First-principles data

At the r2SCAN level, NiFeSc2O6 (P21/c, No. 14) shows a highest spin moment of any atom of 3.950 μ_B.
At the SCAN level, NbVO4 (P-4m2, No. 115) shows a highest spin moment of any atom of 1.844 μ_B.
According to HSE06, ZnMnS2 (Cm, No. 8) ((001) biaxial strain, ε = +0.5%) has a highest spin moment of any atom of 4.212 μ_B.
In experiments on unstrained V2O3 (R-3c), the ordered moment is 1.2 μB (for V). According to PBEsol, rhombohedral V2O3 ([0001] axis strained uniaxially by +1.2%) has a highest spin moment of any atom of 0.798 μ_B, a strain-induced change in total energy of 1.154 meV atom⁻¹ and a uniaxial stress (+ tensile, − compressive) of 3.358 GPa.
At the r2SCAN level, SrMnSi2O6 (C2/c) shows a highest spin moment of any atom of 4.570 μ_B.
At the PBE level, Sn2CoRu (P21, No. 4) (biaxially strained by +1% in the (010) plane, cell otherwise fixed) shows a highest spin moment of any atom of 0.981 μ_B, a strain-induced change in total energy of 2.993 meV atom⁻¹ and a mean in-plane normal stress in the tension-positive convention of 2.876 GPa.
In the lab, MnBaO3 (P63/mmc) shows an ordered moment of 1.31 μB (for Mn, 1.7 K, neutron powder diffraction). At the LAK level, 2H-MnBaO3 (P63/mmc, No. 194) (spins antiparallel between neighbouring (0001) planes) shows a highest spin moment of any atom of 2.745 μ_B.
Measurements on unstrained FeF3 (rhombohedral, R-3c) find an ordered moment of 4.45 μB (for Fe, neutron diffraction). At the r2SCAN level, rhombohedral FeF3 (R-3c, No. 167) ([11-20]–[1-100] shear strain: +3.38%) shows a highest spin moment of any atom of 4.211 μ_B, a strain-induced change in total energy of 2.108 meV atom⁻¹ and a stress in shear of 1.585 GPa.
At the PBE+U level, FeNa2P2O7 (P-421m, No. 113) shows a highest spin moment of any atom of 3.730 μ_B.
At the r2SCAN level, Nb2NiSr3O9 (P-3m1, No. 164) shows a highest spin moment of any atom of 1.690 μ_B.
Experimentally, unstrained Cr2CdS4 (normal cubic spinel, Fd-3m) has an ordered moment of 3 μB (single crystal, for Cr, 2 K, SQUID magnetometry). According to PBE, spinel Cr2CdS4 ((001) biaxial strain, ε = -0.5%) has a highest spin moment of any atom of 2.716 μ_B, a strain-induced change in total energy of 0.297 meV atom⁻¹ and a mean in-plane normal stress in the tension-positive convention of -0.488 GPa.
At the MS2 level, SnMn2NiO6 (R3, No. 146) shows a highest spin moment of any atom of 4.029 μ_B.
At the PBE+U level, PbCr4O8 (R-3m, No. 166) shows a highest spin moment of any atom of 2.920 μ_B.
According to r2SCAN, SbFeNi2O6 (R3, No. 146) has a highest spin moment of any atom of 1.659 μ_B.
At the PBE+U level, Li2ZnV3O8 (P31c) shows a highest spin moment of any atom of 1.030 μ_B.
At the r2SCAN level, V2CuAs2O10 (P21/c, No. 14) shows a highest spin moment of any atom of 1.020 μ_B.